Benchmark for Li4ZrF8 (Pnma)

### Volume
| source | value | notes |
|---|---|---|
| r2SCAN meta-GGA | 9.85 Å³/atom | calculated |
| lab | 10.03 Å³/atom | 293 K, diffraction |